Compound & Space group & Case & measured & Theory & Remark & Highest zone-center phonon frequency [cm-1] \\
\hline
ZrGaTl2 & I4/mmm & - & - & hybrid DFT (HSE06) & without LO-TO splitting & 169 \\
LaScCN2O2 & P3m1 & - & - & SevenNet-l3i5 (machine-learned potential) & without LO-TO splitting & 2192 \\
LuInGa & P-6m2 & - & - & PET-MAD-S 1.6 (machine-learned potential) & without LO-TO splitting & 191 \\
NaAgCdSiO4 & I-4 & - & - & DFT (r2SCAN) & without LO-TO splitting & 871 \\
Sc4In2C & I4/mmm & - & - & DFT (PBEsol) & without LO-TO splitting & 504 \\
Bi2O2Se & I4/mmm & at 7.5 GPa & - & DFT (r2SCAN) & without LO-TO splitting & 473 \\
w-BN & - & - & BN (hexagonal, P63/mmc): highest zone-centre phonon 1370 cm⁻¹ (Lorentz oscillator parameters from literature infrared data) & r²SCAN+rVV10 & without LO-TO splitting & 1146 \\
K2SeCl4 & I4/mmm & on the lattice of K2TeCl4 & - & DFT (PBEsol) & without LO-TO splitting & 258 \\